hafnium zirconate (HfZrO4) (P-1)
functional: r2SCAN, of the electrons alone, at long wavelengths
birefringence: 0.090
refractive index: 2.168

cadmium telluromolybdate (CdMoTeO6) (P-421m)
functional: r2SCAN, of the electrons alone, at long wavelengths
birefringence: 0.229
refractive index: 2.112
observed: size of the birefringence = 0.2868 (at 514 nm, optically negative, ordinary less extraordinary index)

antiferroelectric orthorhombic lead hafnium oxide
functional: HSE06, of the electrons alone, at long wavelengths
birefringence: 0.037
refractive index: 2.268

ScHo3O6 (R-3)
functional: HSE06, of the electrons alone, at long wavelengths
birefringence: 0.020
refractive index: 1.911

calcium metavanadate (CaV2O6) (C2/m)
functional: r2SCAN, of the electrons alone, at long wavelengths
birefringence: 0.249
refractive index: 1.935

neodymium pyrosilicate (Nd2Si2O7) (P21/c)
functional: r2SCAN, of the electrons alone, at long wavelengths
birefringence: 0.036
refractive index: 1.860

double perovskite CaBa2TeO6
functional: HSE06, of the electrons alone, at long wavelengths
birefringence: 0.000
refractive index: 1.880

calcium pyrovanadate (Ca2V2O7) (P-1)
functional: HSE06, of the electrons alone, at long wavelengths
birefringence: 0.167
refractive index: 1.872